Simulation summary

Crystal, Space group, System, observed, Theory, Result
Sr4CdSi7, Fmm2, -, -, isotropic Eliashberg theory in r2SCAN, superconducting transition temperature from isotropic Eliashberg theory 6.7 K
lithium peroxide, "P6̄, no. 174", -, "Li2O2 (P63/mmc): optical gap = 3.0 eV (powder, 295 K, UV/Vis diffuse reflectance)", HSE06, calculated minimum vertical gap between the valence and conduction bands 4.66 eV
Mg2As2Te2S3, P-3m1, -, -, r2SCAN+rVV10, ΔE_f -0.73 eV/atom
iridium ditelluride, "P3̄m1, no. 164", -, density = 10.3 g/cm³ (X-ray density), optB86b-vdW, ρ_calc 10.10 g/cc; E_hull (compound itself excluded from the hull) 25 meV/atom; N(E_F) 0.61 per eV per atom
Sc₂Zr, "Cmcm, no. 63", start: r²SCAN, -, G0W0 from r2SCAN, G0W0 electron lifetime at 2 eV 3.5 fs; inelastic mean free path (IMFP) of 2 eV electrons from G₀W₀ 0.7 nm; G0W0 hole lifetime at 2 eV 1.6 fs; G0W0 hole inelastic mean free path at 2 eV 0.6 nm; inelastic mean free path (IMFP) of 5 eV electrons from G₀W₀ 0.2 nm
Ga₄Zr₃O₁₂(101̄) slab, "C2/m, no. 12", -, -, r2SCAN, surface formation energy 0.96 J/m²
Gd3CuO6, P-1, -, -, derived from displacements and Berry phases for the dielectric response (r2SCAN+U), mean polar phonon frequency 127 cm^-1
CdZnS₂, "I4̄2d, no. 122", -, -, G0W0 from r2SCAN (with r2SCAN's spin-orbit coupling added), "calculated min. direct gap (G0W0, incl. SOC) 2.91 eV; calculated minimum direct gap minus fundamental gap from G0W0 with spin-orbit coupling 0.00 eV"
HfB₂O₅, "P2₁/c, no. 14", temperature: 300, -, Boltzmann equation in r2SCAN, "directionally averaged lattice thermal conductivity κ_L at 300 K from the r2SCAN phonon BTE 13.18 W m-1 K-1; lowest directional κ_L at 300 K (r2SCAN) 11.8 W m-1 K-1; ratio of maximum to minimum directional lattice thermal conductivity at 300 K from the Boltzmann transport equation with the r2SCAN functional 1.34; mean relative phonon linewidth at 300 K (BTE, r2SCAN) 0.87 %; ratio of coherence conductivity κ_c to total lattice thermal conductivity κ_L at 300 K (BTE with the r2SCAN functional) 3.52 %"
Co₃Ga₃O₈, "R3̄m, no. 166", -, -, HSE06, calculated VBM–CBM gap 1.21 eV
Cu₂Pt₄SiB₂S₁₀, "P222₁, no. 17", temperature: 300, -, Boltzmann equation in the hybrid HSE06, "average lattice thermal conductivity at 300 K from the Boltzmann transport equation (HSE06) 13.44 W m-1 K-1; min. principal κ_L (300 K, BTE, HSE06) 5.74 W m-1 K-1; κ_L,max/κ_L,min at 300 K (HSE06, BTE) 3.05; average phonon linewidth-to-frequency ratio at 300 K from the Boltzmann transport equation with HSE06 0.84 %; coherence (tunnelling) conductivity normalised to total κ_L at 300 K (HSE06 + BTE) 1.84 %"
double perovskite Ba₂NiMoO₆, -, -, -, r2SCAN+U, ΔE_f -2.49 eV/atom
LiCd₂AlTe₄, "Pmn2₁, no. 31", -, -, r2SCAN+rVV10, V/N 32.1 Å³ per atom
CsGeTe2, P21/c, (011) surface, -, r2SCAN+rVV10, IP 3.56 eV
HgCd₃Sb₃As₂P₃, "P1, no. 1", -, -, r2SCAN, c-axis lattice thermal conductivity at 300 K from the Boltzmann transport equation with r2SCAN 1.32 W m-1 K-1
NiZnAl₄, "P4/mmm, no. 123", -, -, r2SCAN, magnetic moment per atom 0.00 μB/atom
FeMo₃S₄, "P1̄, no. 2", -, -, r2SCAN, ΔE_f -0.71 eV/atom
HfGeO4, Cmcm, -, HfGeO4 (I41/a): volume = 10.34 Å³/atom (diffraction), r2SCANh, V/N 12.9 Å³ per atom
TiSeS, "P3̄m1, no. 164", -, -, r2SCAN+rVV10, ρ_calc 4.25 g/cc; E_hull (compound itself excluded from the hull) -3 meV/atom; atomization energy per atom 4.98 eV/atom
CuPdO₂, "Pmmm, no. 47", -, -, r2SCAN, calculated VBM–CBM gap 0.00 eV
CrSbSe₄, "C2/m, no. 12", -, -, r2SCAN+rVV10, ΔE_f -0.47 eV/atom
NaNbO₂, "P6₃/mmc, no. 194", -, -, r2SCAN, ρ_calc 5.64 g/cc; E_hull (compound itself excluded from the hull) -88 meV/atom; atomization energy per atom 5.76 eV/atom
thorium dodecaboride, "Fm3̄m, no. 225", -, -, r2SCAN, magnetic moment per atom 0.00 μB/atom
Nb₃S₂, "I4/mmm, no. 139", -, -, rev-vdW-DF2, ρ_calc 6.65 g/cc; E_hull (compound itself excluded from the hull) 72 meV/atom; N(E_F) 0.42 per eV per atom
BaHgSnP₂, "Cc, no. 9", "temperature: 600, bands: hse06, carriers: holes, doping: 19", -, r2SCAN's bands fitted to HSE06's (with spin-orbit coupling), E_g used (HSE06+SOC) 0.89 eV
fergusonite lutetium niobate(010) slab, -, -, -, r2SCAN, IP 7.90 eV
Sr₃Ga₂P₄, "C2/c, no. 15", -, -, G0W0 with spin-orbit coupling, calculated VBM–CBM gap 2.04 eV
MgAg₄, "I4/m, no. 87", -, -, r2SCAN, electrical resistivity of a square nanowire 8 nm wide at 300 K (r2SCAN) 12.9 μΩ·cm
Cu2V6O15, P-1, -, -, "r2SCAN+DMFT at 600 K, paramagnetic, with an assumed rate for phonons", electrical resistivity at 600 K from dynamical mean-field theory 1300 μΩ·cm
NiPd₃O₈, "C2/m, no. 12", -, -, r2SCAN, "lattice thermal conductivity along the a axis at 300 K from the Boltzmann transport equation with r2SCAN 45.77 W m-1 K-1; lattice thermal cond. κ_latt ∥ b (T = 300 K, r2SCAN, Boltzmann eq.) 67.85 W m-1 K-1; c-axis lattice thermal conductivity at 300 K from the Boltzmann transport equation with r2SCAN 48.46 W m-1 K-1; mean free path above which phonons carry half of the heat at 300 K (Boltzmann transport, r²SCAN) 108.6 nm; mean κ_lat at 300 K with no phonon–isotope scattering (r2SCAN phonon BTE) 58.49 W m-1 K-1; fractional four-phonon contribution to the inverse lifetime of heat-carrying phonons at 300 K from Boltzmann transport theory at the r2SCAN level 2.0 %"
Ba₆CeO₈, "Fm3̄m, no. 225", -, -, "a learned potential, quasi-harmonic to first order, on a structure that the potential relaxed and DFT didn't", thermal expansion coefficient along the c axis at 300 K from a machine-learned potential 10.8 10⁻⁶/K
LiNbGa2, P4/mmm, -, -, r2SCAN, electron-phonon resistivity at 300 K 10.4 μΩ·cm